Calculated properties

* ScCl3 (scandium chloride) (R-3, No. 148): PBE+D3 a-axis lattice constant 6.351 Å, unit-cell edge length c 17.708 Å [measured: a = 6.38, c = 17.78 Å (α-TiCl3 type, X-ray diffraction)]
* chromium germanium carbide MAX phase: r2SCAN meta-GGA spin moment per Cr atom 1.96 μ_B
* VCl3 (vanadium(III) chloride) (R-3, No. 148): PET-OMATPES (a learned potential that was trained on r2SCAN), at its own relaxed structure and not DFT's (remark: in space group P-1) ΔEf -1.6 eV per atom [measured: formation enthalpy -581 kJ/mol, or -1.51 eV/atom (298 K)]
* green phase BaDy2CuO5: PBE+D3 (remark: of the electrons alone, at long wavelengths) refractive index 2.56, birefringence δ 0.525
* ScNi2 (Fd-3m, No. 227): LAK ΔEf -0.4 eV per atom [measured: formation enthalpy -129 kJ/mol, or -0.4457 eV/atom (powder, direct synthesis calorimetry)]
* orthoferrite TmFeO3: PBE0 a-axis lattice constant 5.542 Å, lattice parameter b 7.564 Å, unit-cell edge length c 5.205 Å [measured: a = 5.576, b = 7.584, c = 5.251 Å (diffraction, on the paper's own axes)]
* LuNi (Pnma, No. 62): vdW-DF2 volume 20 Å^3/atom
* BaSm2Ti4O12 (Pm, No. 6): HSE06+D3 ΔEf -3.4 eV per atom
* trirutile zinc tantalate: revPBE+D3 clamped-ion dielectric permittivity ε(∞) 5.52
* PtCu3 (Pm-3m): HSE06+D3 volume 12 Å^3/atom
* α-cesium chloride, geometry optimized at the r²SCAN+rVV10 level: CAM-B3LYP calculated smallest direct gap 9.71 eV [measured: band gap 8.3 eV (CsCl type, mostly low-temperature values)]
* D022 niobium trialuminide (I4/mmm, No. 139): HSE06+D3 volume 15 Å^3/atom
* orthorhombic calcium zirconate (Pnma, No. 62): HSE06 hybrid DFT a-axis lattice constant 5.757 Å, lattice parameter b 8.004 Å, unit-cell edge length c 5.576 Å [measured: a = 4.02 Å (perovskite, on the paper's own axes)]
* InF3 (R-3c): r2SCAN+D4 volume 14 Å^3/atom [measured: volume 15.19 Å³/atom (diffraction)]
* EuZn2P2 (P-3m1, No. 164): HSEsol ΔEf -0.8 eV per atom
* NbAu2 (P6/mmm, No. 191): OFR2 ΔEf -0.2 eV per atom
* perovskite samarium chromite: r2SCAN meta-GGA volume 11 Å^3/atom [measured: SmCrO3 (Pm-3m): volume 11.50 Å³/atom (diffraction)]
* MgAgAs-type ErPdSb: B3LYP (remark: 4f levels left out) calculated smallest direct gap 1.39 eV
* Pb4V2O4(Se2O5)(SeO3)4 (Fdd2, No. 43): B3LYP ΔEf -1.3 eV per atom
* B2 YIr: r2SCAN, corrected for spin-orbit coupling ΔEf -0.8 eV per atom [measured: formation enthalpy -132 kJ/mol, or -0.683 eV/atom (powder, direct synthesis calorimetry at 1473 K)]
* cubic Laves phase NbCr2: optB88-vdW volume 14 Å^3/atom [measured: volume 14.13 Å³/atom (diffraction)]
* perovskite calcium stannate: HSEsol calculated smallest direct gap 4.50 eV
* delafossite palladium cobaltate: optB88-vdW volume 10 Å^3/atom
* Ruddlesden-Popper Sr2TiO4 (I4/mmm): HSE06 hybrid DFT (remark: the highest of several in any direction) LO phonon frequency at Γ 729 cm⁻¹
* ZnSc2S4 (Fd-3m), on the r2SCAN structure: evGW0 calculated band gap 2.3 eV [measured: band gap 2.1 eV (powder, 300 K, optical)]
* NaAlGe (P4/nmm, No. 129): PBE+D3 ΔEf -0.2 eV per atom
* BaCoF4 (Cmc2_1, No. 36), at the r2SCAN+U geometry: HSE06 hybrid DFT (remark: on the structure from r²SCAN+U, of the electrons alone, at long wavelengths) refractive index 1.54, birefringence δ 0.0363
* Hg7InS6Cl5 (P-1, No. 2), geometry optimized at the r²SCAN+rVV10 level: G0W0@r2SCAN, plus r2SCAN's shift by spin-orbit coupling calculated band gap 2.8 eV [measured: Hg7InS6Cl5 (triclinic): band gap 2.54 eV]
* Sr3Cr2O8 (R-3m, No. 166): r2SCAN+D3 a-axis lattice constant 5.530 Å, unit-cell edge length c 20.137 Å [measured: a = 5.572, c = 20.172 Å (trigonal R-3m, 300 K, powder XRD)]
* SrB4O7 (Pmn21): DFT (PBEsol) a-axis lattice constant 10.714 Å, lattice parameter b 4.423 Å, unit-cell edge length c 4.234 Å [measured: a = 10.724, b = 4.447, c = 4.239 Å (diffraction, on the paper's own axes)]
* Be3Mn4Si3O12S (P-43n): DFT-LDA (remark: in its own antiferromagnetic order) net spin moment 0.0 μ_B/atom
* MnGeP2 (manganese germanium diphosphide) (I-42d, No. 122): HSE06+D3 (remark: D3 may have made this false) calculated smallest direct gap 2.33 eV